Simulation summary

DFT-PBEsol predicts that Nb2Mo2CAs3 [P3m1] has a formation enthalpy of -0.34 eV per atom. DFT-r2SCAN predicts that LiAsF₆ [No. 148] (+1.6% biaxial strain in the (0001) plane) has a length of lattice vector c of 12.93 Å, an average nearest-neighbor distance ⟨d_NN⟩ of 1.777 Å, a minimum first-shell distance around As of 1.743 Å, a maximum first-shell As–neighbour separation r_max of 1.743 Å and a strain along the (0001) plane normal of -0.825 %. Experimentally, unstrained LiAsF6 (R-3) has a = 5.016, c = 13.028 Å (powder XRD). DFT-PBE gives SnSi₃O₈ [No. 42] (at 1 GPa) a calculated minimum direct band gap of 3.423 eV. DFT-r2SCAN predicts that Cu₆InAuS₄ [No. 148] (remark: doubtful: it includes the strain energy of another functional's geometry) has a formation enthalpy of 0.00 eV per atom. HSE06@PBE predicts that Cd₅HgS₆ [No. 156] (+2.25% shear strain between [0001] and [11-20]) has a calculated band gap E_g of 1.54 eV. SevenNet-l3i5+D3(BJ) (machine-learned potential) gives HfTi₃O₈ [No. 8] (+1.2% biaxial strain in the (010) plane) an average volume per atom of 12.8 A^3/atom. PET-OMAD-S (machine-learned potential) gives defect chalcopyrite CdIn₂Se₄ an average volume per atom of 28.2 A^3/atom. DFT-PBEsol gives PbSb2O6 [R3] an average volume per atom of 14.7 A^3/atom. When PbSb2O6 (P-31m) is measured, the volume is 14.49 Å³/atom (diffraction). PET-OMAD-S (machine-learned potential) predicts that CdTiSb₂ [No. 160] has a wavenumber of the lowest-lying optical phonon at the Brillouin zone centre (negative if imaginary) of 48.76 1/cm. DFT-PBE gives HfSiO₄ [No. 164] (at 1 GPa) an average electron effective mass of 0.79 m0. WC gives CdSb [No. 123] a D(E) averaged from about 0.2 eV below to about 0.2 eV above E_F of 0.470 states/eV per atom. DFT-PBE predicts that Mg₅ZnO₆ [No. 10] (+1.5% shear strain between [001] and [100]) has an average nearest-neighbor distance ⟨d_NN⟩ of 2.119 Å, a minimum first-shell distance around Mg of 2.106 Å and a maximum first-shell Mg–neighbour separation r_max of 2.152 Å. DFT-PBEsol gives VPd3 [Pm-3m] an average volume per atom of 14.1 A^3/atom. In the lab, VPd3 (I4/mmm) shows a volume of 14.34 Å³/atom (diffraction). PBE+D3(BJ) predicts that Ag₃Cu₃In₂ [No. 25] has a D(E) averaged from about 0.2 eV below to about 0.2 eV above E_F of 0.297 states/eV per atom. PET-MAD-S 1.6+D3(BJ) (machine-learned potential) predicts that Mo₂S₃Se [No. 156] (+3.6% uniaxial strain along [1-100]) has an average volume per atom of 18.9 A^3/atom. DFT-r2SCAN gives Hf₃SiO₈ [No. 71] (-1.5% biaxial strain in the (100) plane) a cell length a of 6.232 Å, a unit-cell edge length b of 6.465 Å, a length of lattice vector c of 6.527 Å, a density ρ of 8.733 g/cm3, an average nearest-neighbor distance ⟨d_NN⟩ of 1.894 Å and a minimum first-shell distance around Si of 1.800 Å. DFT-r2SCAN gives InAlSb₂ [No. 160] an arithmetic mean of the Voigt and Reuss shear moduli of 27.05 GPa, an isotropic Young's modulus in the Voigt–Reuss–Hill (VRH) scheme of 68.49 GPa, a relative energy vs. the P3m1 polymorph of -3.67 meV/atom, a Poisson's ratio ν_H in the Hill approximation of 0.266 and a H_V (empirical estimate) of 4.085 GPa. DFT-r2SCAN predicts that MgZn₃O₄ [No. 25] (-1.6% uniaxial strain along [100]) has an energy relative to the unstrained structure of 1.242 meV/atom and a uniaxial tensile stress (negative in compression) of -2.009 GPa. PBEsol+D3(BJ) gives In₂Ga₂SSe₃ [No. 156] (remark: doubtful: it includes the strain energy of another functional's geometry) a formation enthalpy of -0.49 eV per atom. DFT-PBEsol predicts that Hf₃Cr₂N₅ [No. 166] has a net magnetic moment μ of 0.38 μB per atom. rev-vdW-DF2 gives HfSSe [No. 164] (at 2 GPa) a cell length a of 3.636 Å, a length of lattice vector c of 11.62 Å, a density ρ of 7.223 g/cm3 and an average nearest-neighbor distance ⟨d_NN⟩ of 2.596 Å. As measured, HfSSe (CdI2 type, P-3m1) at ambient pressure has a = 3.694 Å. DFT-PBEsol predicts that MoNbS4 [Cmmm] has a D(E) averaged from about 0.2 eV below to about 0.2 eV above E_F of 0.639 states/eV per atom. revTPSS gives VMoN2 [P4/mmm] (at 6 GPa) a D(E) averaged from about 0.2 eV below to about 0.2 eV above E_F of 0.733 states/eV per atom and a spin polarization near E_F of 13.94 %. DFT (LDA) predicts that MgZnO₂ [No. 156] (P3m1 order with 50% unlike pairs) has an average volume per atom of 11.5 A^3/atom.